When Fe2CoB2 [P4/mbm] is calculated with PBEsol+SOC, the computed band gap is 0.0 eV.
We ran r²SCAN on Zr2NbAg [P4/mmm] and found that its computed band gap is 0.0 eV.
We ran WC on Nb3Rh [Pm-3n] and found that its computed band gap is 0.0 eV. As measured, it has a band gap of 0 eV (a metal, no gap).
We ran PBEsol+D3(BJ) on CdCu2GeS2Te2 [P1] and found that its computed band gap is 0.2 eV.
When the (10-11) surface of Hf3N4 [R-3m] (14.6 Å film) is calculated with HSE03, the computed band gap is 1.7 eV. As measured, bulk Hf3N4 (cubic Th3P4 type, I-43d) has a band gap of 1.8 eV (nearly direct; spectroscopy combined with theory, soft X-ray spectroscopy).
When Ca2Li3Pt3Sr4 [P1] is calculated with r²SCAN, the computed band gap is 0.0 eV.
When the (100) surface of MnBiS2Br [C2/m] (12.5 Å film) is calculated with HISS (remark: not the ground state), the computed band gap is 1.7 eV.
We ran HSE06 on GeLi4Pb2S4Se4Sn [P2] and found that its computed band gap is 2.5 eV.
We ran r²SCAN on the (10-10) surface plane of CaCdPb [P-62m] (film thickness 13.3 Å) and found that its computed band gap is 0.0 eV.
When the (001) surface plane of Ag4Cu [Cmcm] (film thickness 8.0 Å) is calculated with r²SCAN, the computed band gap is 0.0 eV.
When Cu2O [Cmcm] is calculated with HSE06, the computed band gap is 2.0 eV. As measured, Cu2O (phase not stated) has a band gap of 2.1 eV (298 K, from conductivity slope or optical absorption edge, not stated which).
We ran HSE06 on the (100) surface plane of Ag2CaSn [Pmmn] (film thickness 12.2 Å) and found that its computed band gap is 0.0 eV.
When CGe3Si5Sn3 [Cm] is calculated with PBEsol, the computed band gap is 0.0 eV.
We ran PBEsol+U on AsCoO6Sr [P312] and found that its computed band gap is 0.4 eV.
When the (11-20) surface plane of CoS6Ti3 [R-3] (film thickness 5.7 Å) is calculated with PBEsol, the computed band gap is 0.0 eV. As measured, bulk Co0.3333TiS2 (alloy) has a band gap of 0 eV (a metal, no gap).
When the (010) surface of ZrCoGa2 [Cmcm] (9.4 Å film) is calculated with r²SCAN, the computed band gap is 0.0 eV.
We ran HSE06 on Sc4Cu5Ag [Amm2] and found that its computed band gap is 0.0 eV.
We ran HSE06 on a film, in (010) orientation, of BaIn5Rh2 (≈8-Å-thick layer with the outermost In substituted by Zn, indices in the ordered crystal's lattice basis) and found that its computed band gap is 0.0 eV.
We ran HSE06 on InAlPSb [Cc] and found that its computed band gap is 1.7 eV.
We ran HISS on the (001) surface plane of AuCu2 [I4_1/amd] (film thickness 17.2 Å) and found that its computed band gap is 0.0 eV.
We ran HSE06 on MgNi4Pt4 [I4/mmm] and found that its computed band gap is 0.0 eV.
When the (100) surface plane of Ga2In2Mg7 [C2/m] (film thickness 3.4 Å) is calculated with HSE06, the computed band gap is 0.0 eV.
When CoPdNi5 [R3m] is calculated with PBEsol, the computed band gap is 0.0 eV.
When pyrite-type N2Si is calculated with HSEsol, the computed band gap is 6.8 eV.
We ran rMGGAC on a (010) film of TlF (about 9 Å thick, with Cs for the outermost Tl) and found that its computed band gap is 3.6 eV.
We ran HSE06 on the (001) surface plane of NbSiY [P4/nmm] (film thickness 15.4 Å) and found that its computed band gap is 0.0 eV.
We ran HISS+SOC on the (100) surface plane of AsBa2MgSb [Cmc2_1] (film thickness 4.7 Å) and found that its computed band gap is 1.5 eV.
We ran vdW-DF2 on the (010) surface plane of Pd5Se [C2/m] (film thickness 4.3 Å) and found that its computed band gap is 0.0 eV.
We ran HSE12s on Hf2PtSe3Te3 [Cm] and found that its computed band gap is 0.7 eV.
When HfNi2Si2Ti [R3m] is calculated with HSE06, the computed band gap is 1.0 eV.
When the (110) surface plane of Ag2InY [Fm-3m] (film thickness 7.3 Å) is calculated with r2SCAN+rVV10, the computed band gap is 0.0 eV.
We ran r2SCAN+SOC on the (101) surface of RhSn2 [I4/mcm] (10.6 Å film) and found that its computed band gap is 0.0 eV. Experimentally, bulk RhSn2 (C16, I4/mcm) has a band gap of 0 eV (a metal, no gap).